Simulation summary

Q: What does r2SCAN give for tetragonal thallium indium ditelluride?
A: The formation energy is -0.2 eV/atom.

Q: What does HSEsol give for Bi8MoAs7S24 [P1, triclinic]?
A: The formation energy is -0.2 eV/atom.

Q: What does r2SCAN give for PbLaCuS3 [Pnma]?
A: The formation energy is -1.3 eV/atom.

Task: estimate the r2SCAN result for Nb3Mo13 [Pm-3m].
Answer: formation energy -0.1 eV/atom

Q: What does r2SCAN give for CrB-type calcium monosilicide [Cmcm, orthorhombic]?
A: The formation energy is -0.6 eV/atom.
In experiments on it, the formation enthalpy is -0.5141 eV/atom (powder, 298 K, Knudsen effusion mass spectrometry and microbalance).

Task: estimate the r2SCAN result for Pt31ZrS32 [Imm2].
Answer: formation energy -0.6 eV/atom

Task: estimate the r2SCAN result for Sc7MoB24O48 [P1, triclinic].
Answer: formation energy -2.8 eV/atom

Q: What does r2SCAN give for ZrTi2Bi [Cmcm]?
A: The formation energy is -0.3 eV/atom.